First-principles data

- La4AgAl intermetallic [P4/mmm, #123], (1 0 1)-oriented surface, thickness t = 10.9 Å: HSE06 hybrid DFT DOS near EF (about ±0.2 eV) 0.874 states/eV per atom
- strontium yttrium fluoride SrY2F8 [P4/mmm, #123], sulfur atom occupying a fluorine lattice site (S_F), 1/24 substitution: DFT-LDA (remark: doubtful: it includes the strain energy of another functional's geometry) ΔE_sub 6.13 eV
- LaCuIrGe2 [I-4m2], (100) surface, 8.3 Å film: BEEF-vdW DOS near EF (about ±0.2 eV) 0.625 states/eV per atom
- NbV2Ir5 intermetallic [Amm2, #38]: optB88-vdW (remark: doubtful: it includes the strain energy of another functional's geometry) ΔE_mix vs. Amm2 V3Ir5 and Amm2 Nb3Ir5 7.355 meV/atom
- MgCu6Al intermetallic [P-6m2, #187], neutral copper vacancy (V_Cu) (site 1 of 2), 24-atom supercell, referenced to the pure elements: HSE06 hybrid DFT (remark: doubtful: it includes the strain energy of another functional's geometry) E_f 0.74 eV
- titanium gallium nitride Ti2GaN, (11-20) surface slab, ≈9-Å-thick layer with the outermost Ti substituted by Fe, indices in the ordered crystal's lattice basis: HSE06 hybrid DFT total magnetic moment per atom 0.40 μB/atom
- La12Y3Sc intermetallic [P4/mmm, #123], neutral lanthanum self-interstitial (La_i), 32-atom supercell, referenced to the pure elements: MS1 (remark: doubtful: it includes the strain energy of another functional's geometry) E_f 1.51 eV
- Ga3NPAs [Imm2, #44], (1 0 0)-oriented surface, thickness t = 7.4 Å: DFT (PBEsol) surface energy γ 0.69 J m-2
- hafnium triselenide [P2_1/m, #11]: r2SCAN+rVV10 lattice constant a 5.404 Å, length of lattice vector b 3.726 Å, cell parameter along the c axis 9.463 Å, angle β between the conventional lattice vectors a and c 97.63 degrees [experiment: a = 5.379 Å (295 K, powder X-ray diffraction, on the paper's own axes)]
- SnGe4S3Te2 [R3m, #160], (11-20)-oriented surface, thickness t = 4.0 Å: r2SCAN meta-GGA ionization energy 5.11 eV
- B2 VRu: revTPSS DOS near EF (about ±0.4 eV) 1.606 states/eV per atom
- lanthanum ruthenium silicide LaRuSi2 [P2_1/m, #11], (0 1 0)-oriented surface, thickness t = 10.2 Å: r2SCAN meta-GGA mean NN distance 2.556 Å, vertical distance between the film's topmost and bottommost nuclei 8.316 Å, shortest interatomic distance 2.321 Å